First-principles data

Q: What does DFT (r2SCAN) give for Ti3Mg2 [R-3m] (remark: without LO-TO splitting)?
A: The ω_max(Γ) is 300 cm-1.

Task: estimate the hybrid DFT (HSE06) result for Mg2CuAlSe4 [I-42m] (+3% biaxial strain in the (100) plane) (remark: without LO-TO splitting).
Answer: ω_max(Γ) 351 cm-1

Q: What does DFT (LDA) give for ScBrI₂ [C2/m, #12]?
A: The calculated E_g^dir is 1.024 eV.

Experiment gives SnNiF6 (R-3) at ambient pressure a volume of 13.18 Å³/atom (diffraction).
Q: What does hybrid DFT (HSE06) give for SnNiF₆ [R3̄, #148] (at 2.5 GPa)?
A: The volume per atom is 12.6 Å³ per atom.

Q: What does DFT (LDA) give for Na₂ZnMgF₆ [Fm3̄m, #225]?
A: The ΔH_f is -2.99 eV/atom.

Q: What does optPBE-vdW give for BiScCa₂O₆ [R3̄, #148]?
A: The m_h* (harmonic average over directions) is 1.482 m_0.

Task: estimate the PET-MAD-S 1.6+D3(BJ) (machine-learned potential) result for Ga₇As₆Bi [I4̄m2, #119].
Answer: volume per atom 23.6 Å³ per atom

Task: estimate the DFT (r2SCAN) result for chalcostibite copper antimony disulfide (+1% uniaxial strain along [001], other dimensions held).
Answer: nearest-neighbor distance averaged over all atoms 2.328 Å, distance from antimony to the closest atom in its first coordination shell 2.435 Å and first-shell Sb bond distance (max.) 2.586 Å

Q: What does r2SCAN+SOC give for AcSBr [P4/nmm, #129] (+1.2% uniaxial strain along [001])?
A: The volume per atom is 32.3 Å³ per atom.

Experimentally, SrTiO3 (Pm-3m) has a band gap of 3.2 eV (298 K).
Task: estimate the LDA+U result for cubic perovskite strontium titanium oxide.
Answer: calculated E_gap 2.32 eV

Task: estimate the PET-OMat-S (machine-learned potential) result for GeSnO₃ [R3̄, #148].
Answer: volume per atom 16.1 Å³ per atom

Q: What does DFT (r2SCAN) give for Sc2N [P63mc]?
A: The electronic density of states near the Fermi level (within about 0.2 eV) is 0.706 states/eV per atom, the ħω_p (directional average) is 2.947 eV, the ħω_p,ab is 3.177 eV, the Drude plasma energy ħω_p along the c axis is 2.421 eV, the direction-averaged ρλ is 16.29 10⁻¹⁶ Ω m² and the basal-plane ρλ is 14.88 10⁻¹⁶ Ω m².

Q: What does hybrid DFT (HSE06) give for Zn₃Cd₂O₅ [Cm, #8]?
A: The volume per atom is 13.5 Å³ per atom.

Q: What does PET-OMAD-S (machine-learned potential) give for Al₂CuAgO₄ [P6̄m2, #187] (+0.5% biaxial strain in the (0001) plane)?
A: The elastic strain energy is 0.567 meV atom⁻¹ and the half-trace of the in-plane stress tensor (compression negative) is 1.720 GPa.

Task: estimate the MS0 result for La2PtNiZn4 [Amm2] (remark: doubtful: it includes the strain energy of another functional's geometry).
Answer: ΔH_f -0.56 eV/atom

Q: What does DFT (PBEsol) give for Be₂Cd₃S₄Te [R3m, #160]?
A: The lowest zone-center optical phonon frequency (negative if imaginary) is 30.83 cm-1.

In the lab, unstrained La2O3 (Ia-3) shows a volume of 18.62 Å³/atom (diffraction).
Q: What does DFT (PBEsol) give for hexagonal lanthanum(III) oxide [P3̄m1, #164] (+3% uniaxial strain along [11-20])?
A: The volume per atom is 16.1 Å³ per atom.

Q: What does vdW-DF3-opt1 give for BaSrPb4As4 [P2/m]?
A: The volume per atom is 30.6 Å³ per atom.

Q: What does DFT (r2SCAN) give for MgCdSeTe [I212121]?
A: The transverse sound velocity v_t of the polycrystalline aggregate is 1.804 km/s and the θ_D^el is 192.5 K.

Task: estimate the BLYP result for SnAgKF₆ [P312, #149] (remark: without LO-TO splitting).
Answer: ω_max(Γ) 491 cm-1

Q: What does PET-OMAD-S (machine-learned potential) give for NiSbAs [P21/c]?
A: The K_0 is 106 GPa.

Task: estimate the MACE-MPA-0 (machine-learned potential) result for Zn₃Mg₃S₂Se₄ [Cm, #8] (remark: without LO-TO splitting).
Answer: ω_max(Γ) 324 cm-1

Task: estimate the DFT (PBEsol) result for Ti₃Se [R3̄c, #167].
Answer: electronic density of states near the Fermi level (within about 0.2 eV) 1.300 states/eV per atom, C11 160.5 GPa, C12 104.7 GPa, C13 89.77 GPa, C33 131.7 GPa and C44 2.71 GPa

Q: What does DFT (PBEsol) give for In₄HgSb₄S [R3m, #160] (-1% uniaxial strain along [1-100])?
A: The volume per atom is 32.8 Å³ per atom.

Task: estimate the SG4 result for B₅N₃PAs [Imm2, #44] (+0.75% shear strain between [001] and [100]).
Answer: elastic strain energy 0.354 meV atom⁻¹ and shear stress component 1.844 GPa

Task: estimate the hybrid DFT (HSE06) result for M'-type yttrium tantalate (+4.5% shear strain between [010] and [100]).
Answer: nearest-neighbor distance averaged over all atoms 1.969 Å, distance from tantalum to the closest atom in its first coordination shell 1.862 Å and first-shell Ta bond distance (max.) 2.240 Å

Q: What does r2SCAN+D3(BJ) give for NbOIBr2 [C2]?
A: The m_h* (harmonic average over directions) is 1.697 m_0.

Task: estimate the DFT (PBEsol) result for YSrSi [I4/mmm, #139].
Answer: volume per atom 28.9 Å³ per atom

Q: What does DFT (r2SCAN) give for double perovskite TaLa₂NaO₆ (+2.25% shear strain between [010] and [100])?
A: The calculated E_g^dir is 4.640 eV.

Q: What does DFT (PBEsol) give for Ni₂PtMn [I4̄m2, #119]?
A: The calculated E_gap is 0.00 eV.

Q: What does optB88-vdW give for MgGa2O4 [Cmcm] (remark: doubtful: it includes the strain energy of another functional's geometry)?
A: The ΔH_f is -2.31 eV/atom.

Task: estimate the DFT (PBEsol) result for Sn₈CoFe₃ [P422, #89] (remark: doubtful).
Answer: electronic density of states near the Fermi level (within about 0.4 eV) 0.617 states/eV per atom, spin polarisation in the vicinity of the Fermi level 14.37 % and largest on-site spin moment 1.788 Bohr magnetons